Calculated properties

## trigonal VSnTe4 (vanadium tin telluride) in P3m1
r²SCAN results
remark: doubtful: it includes the strain energy of another functional's geometry
formation energy: -0.22 eV/atom

## tetragonal Sr2LuNbO6 (strontium lutetium niobium oxide) in P4/mmm
LDA results
density: 6.590 g/cm3
avg. NN distance r_NN: 2.141 angstrom
cell parameter a: 4.087 angstrom
c lattice constant: 8.132 angstrom
Lu-site bond length averaged over the 6 nearest neighbours: 2.082 angstrom

## ZrPtS4 in P2/m, -4.5% biaxial strain in the (100) plane, other dimensions held
PBE+rVV10L results
remark: doubtful: the gap is so narrow that the bands may be inverted
orientationally averaged effective hole mass (harmonic average): 0.454 mₑ

## orthorhombic NbW3 intermetallic in Cmmm, (001) plane strained biaxially by -3%
GGA-PBEsol results
atomic volume: 15.5 Å3/atom

## monoclinic Ga4AlBP6 in Cm
GGA-PBEsol results
density: 3.745 g/cm3
avg. NN distance r_NN: 2.225 angstrom
cell parameter a: 13.96 angstrom
b: 3.720 angstrom
c lattice constant: 8.918 angstrom
lattice angle β of the conventional cell: 105.7 deg

## orthorhombic MgZnO2 (magnesium zinc oxide) in Imma
rigid-ion Morse (force field) results
atomic volume: 9.3 Å3/atom

## monoclinic Li2GaAlO4 (lithium gallium aluminum oxide) in C2/m, +2% biaxial strain in (001), no Poisson relaxation
GGA-PBE results
avg. NN distance r_NN: 2.004 angstrom
distance from aluminum to the closest atom in its first coordination shell: 1.941 angstrom
longest Al–neighbour distance in the first coordination sphere: 1.975 angstrom

## trigonal Sn3SeTe2 in P-3m1
GGA-PBEsol results
cell parameter a: 4.373 angstrom
c lattice constant: 10.65 angstrom
density: 6.495 g/cm3
avg. NN distance r_NN: 3.065 angstrom
distance from tellurium to the closest atom in its first coordination shell: 3.133 angstrom
longest Te–neighbour distance in the first coordination sphere: 3.135 angstrom

## orthorhombic RuB2, +1% axial strain in the [001] direction
r²SCAN results
longest Ru–neighbour distance in the first coordination sphere: 2.295 angstrom
mean transverse normal strain: -0.196 %

## rhombohedral AlBAs2 in R3m, with the lattice vectors of AlBP2
LDA results
avg. NN distance r_NN: 2.082 angstrom
first-shell ⟨d⟩ at the As site: 2.120 angstrom

## orthorhombic Pt2AgZn intermetallic in Pmmm, (100) plane strained biaxially by -2%
r²SCAN results
atomic volume: 14.9 Å3/atom

## GeBiInS4, two-dimensional crystal
HSEsol results
theoretical direct band gap: 1.100 eV

## MoTe2 (molybdenum telluride), two-dimensional crystal, uniaxial strain of +3% parallel to the shortest primitive vector
LDA results
strain-induced change in total energy: 4.074 meV/atom
uniaxial stress (tension positive): 1.468 N/m

## Ag3AsSe3 in R3c, -3% biaxial strain in the (0001) plane
r²SCAN+D4 results
orientationally averaged effective hole mass (harmonic average): 0.495 mₑ

## cubic Mn3Si (manganese silicide) in Pm-3m
GGA-PBEsol results
atomic volume: 11.1 Å3/atom
lab value: Mn3Si (Fm-3m): volume = 11.71 Å³/atom (diffraction)

## PdNi3Si4 in Pm
GFN1-xTB (tight binding) results
remark: doubtful: it relaxed to a cell whose proportions differ from the given one's by over 8%
polycrystalline shear modulus in the Voigt-Reuss-Hill approximation: 27.19 GPa
Young's modulus (Voigt–Reuss–Hill average): 74.81 GPa
ν (Hill average): 0.376
longitudinal sound speed in the polycrystalline material: 4.895 km s⁻¹
polycrystalline transverse sound velocity: 2.183 km s⁻¹
θ_D from elastic constants: 301.7 K

## monoclinic NaLiAs2Se4 in Cm, +2% axial strain in the [010] direction
GGA-PBEsol results
longest As–neighbour distance in the first coordination sphere: 2.849 angstrom
mean transverse normal strain: -0.452 %

## rhombohedral Ti5C2N3 in R-3m, (0001) plane strained biaxially by -2%
GFN1-xTB (tight binding) results
strain-induced change in total energy: 10.08 meV/atom
half-trace of the in-plane stress tensor (compression negative): -9.454 GPa

## TaNbN2 in Pmm2
GGA-PBE results
formation energy: -1.17 eV/atom

## rhombohedral Li4AuInGe2 (lithium gold indium germanide) in R-3m
revPBE results
D(E) averaged from about 0.2 eV below to about 0.2 eV above E_F: 0.310 states/eV per atom

## trigonal NbWS2Se2 in P3m1, (0001) plane strained biaxially by +3%
PBE+D3(BJ) results
atomic volume: 20.2 Å3/atom

## orthorhombic Hf3ZrO8 (hafnium zirconium oxide) in Pmm2, (100) plane strained biaxially by -0.8%
GGA-PBEsol results
atomic volume: 10.8 Å3/atom

## hexagonal MnBC in P-6m2
LDA results
D(E) averaged from about 0.2 eV below to about 0.2 eV above E_F: 0.390 states/eV per atom
Fermi-surface average of v_F: 4.284 10⁵ m/s
electron spin polarization in an energy window around E_F: -30.96 %
maximum local spin moment: 3.050 μ_B

## orthorhombic Y2ScInN4 (yttrium scandium indium nitride) in Pmmm, [100], [010] shear strain component = +2.25%
GGA-PBE results
remark: without LO-TO splitting
ω_max(Γ): 572 cm-1